First-principles data

Calculations on InPd₃ (space group Pm3̄m, cubic) (-1.6% axial strain in the [110] direction) with r2SCAN meta-GGA (remark: without LO-TO splitting) yield an ω_max(Γ) of 201 cm-1.
With r2SCAN+rVV10, we obtain for IrRuLaB₂ (space group I4̄m2, tetragonal) an E_f of -0.67 eV per atom.
Calculations on Y2CrN (space group C2/m) with MACE-MPA-0 (machine-learned potential) yield an atomic volume of 19.5 Å^3/atom.
Calculations on MoNbNi (space group Ima2) with SevenNet-0 (machine-learned potential) yield an E_f of -0.23 eV per atom.
With PET-OMAD-S (machine-learned potential), we obtain for Sc2InAl2N5 (space group R3m) a polycrystalline shear modulus in the Voigt-Reuss-Hill approximation of 137.0 GPa, a Young's modulus (Voigt–Reuss–Hill average) of 339.4 GPa, an elastic constant C11 of 423.0 GPa, an elastic constant C12 of 135.4 GPa, an elastic constant C13 of 91.17 GPa and an elastic constant C33 of 466.3 GPa.
Calculations on BiLaNa₂Te₄ (space group P2/m, monoclinic) with DFT (PBEsol) yield an atomic volume of 32.8 Å^3/atom.
With PET-OMat-S+D3(BJ) (machine-learned potential), we obtain for rutile SnO₂ (space group P4₂/mnm, tetragonal) ((100)-plane biaxial strain: -1.2%) a frequency of the lowest Γ-point optical mode (negative values denote imaginary frequencies) of 138.6 cm-1.
With HSE06 hybrid DFT, we obtain for NbInO₄ (space group P2₁/c, monoclinic) a calculated bandgap of 3.52 eV.
Calculations on AuRb₃SeS (space group R3c, rhombohedral) with HSE06 hybrid DFT yield a calculated smallest direct gap of 3.066 eV.
Calculations on VSbO₅ (space group P4/nmm, tetragonal) with r2SCAN meta-GGA yield a harmonic mean of the directional hole effective masses of 1.789 m_0.
With r2SCAN meta-GGA, we obtain for ordered KMgSb₀.₅P₀.₅ (space group P2₁/m, monoclinic) (periodic 2/2 multilayer) a CBM effective mass of 0.21 m_0.
Calculations on Cu3Sn (space group Pm-3m) with r2SCAN meta-GGA yield an electronic density of states near the Fermi level (within about 0.2 eV) of 0.279 states/eV per atom and an average Fermi velocity of 11.03 10⁵ m/s.
With DFT (PBEsol), we obtain for NiSi2 (space group Fm-3m) an electronic density of states near the Fermi level (within about 0.2 eV) of 0.299 states/eV per atom and an average Fermi velocity of 6.629 10⁵ m/s.
Calculations on MgCaLi₂Br₄Cl₂ (space group P1, triclinic) with PET-MAD-S 1.6+D3(BJ) (machine-learned potential) yield a shear sound speed (polycrystalline) of 2.178 km/s and a θD^el of 250.0 K.
With DFT-LDA, we obtain for GaW₄GeC₂ (space group P6̄m2, hexagonal) an electronic density of states near the Fermi level (within about 0.2 eV) of 0.463 states/eV per atom.
As measured, CrP (Pnma) has a volume of 12.47 Å³/atom (diffraction). Calculations on CrP (space group Cmcm, orthorhombic) with r2SCAN meta-GGA yield an atomic volume of 11.6 Å^3/atom.
With GAM, we obtain for Pb₄S₇O (space group P1, triclinic) (remark: doubtful: it includes the strain energy of another functional's geometry) a mixing enthalpy with respect to Pbcn PbO₂ and Pbcn PbS₂ of -2.629 meV per atom.
Calculations on Cs2LiGaCl6 (space group Fm-3m) (at 1 GPa) with rev-vdW-DF2 yield an atomic volume of 25.3 Å^3/atom.
Calculations on AuAg₂ (space group I4/mmm, tetragonal) ((001)-plane biaxial strain: +2%) with SCAN yield an atomic volume of 17.1 Å^3/atom.
With DFT (PBEsol), we obtain for Lu₂S₂Te (space group Immm, orthorhombic) a total (electronic + ionic) dielectric constant of 15.8.
With BEEF-vdW, we obtain for KSbS₂ (space group P3̄m1, trigonal) a harmonic mean of the directional hole effective masses of 1.093 m_0, a polycrystalline shear modulus in the Voigt-Reuss-Hill approximation of 22.12 GPa, a Young's modulus (Voigt–Reuss–Hill average) of 55.66 GPa, an elastic constant C11 of 69.92 GPa and an elastic constant C12 of 25.35 GPa.
As measured, TlBiS2 (R-3m) has a volume of 26.59 Å³/atom (295 K, diffraction). Calculations on TlBiS2 (space group R-3m) with HSE06 hybrid DFT yield an atomic volume of 27.3 Å^3/atom.
Calculations on GaAlS3 (space group R32) with r2SCAN meta-GGA yield an elastic constant C13 of 56.47 GPa, an elastic constant C33 of 183.3 GPa, an elastic constant C44 of 36.95 GPa, a polycrystalline Poisson's ratio ν (Hill average) of 0.303, an aggregate compressional wave velocity VP of 6.748 km/s and a shear sound speed (polycrystalline) of 3.589 km/s.
Calculations on HfZrCo2Zn (space group Imm2) with DFT (PBEsol) yield a frequency of the lowest Γ-point optical mode (negative values denote imaginary frequencies) of 136.0 cm-1.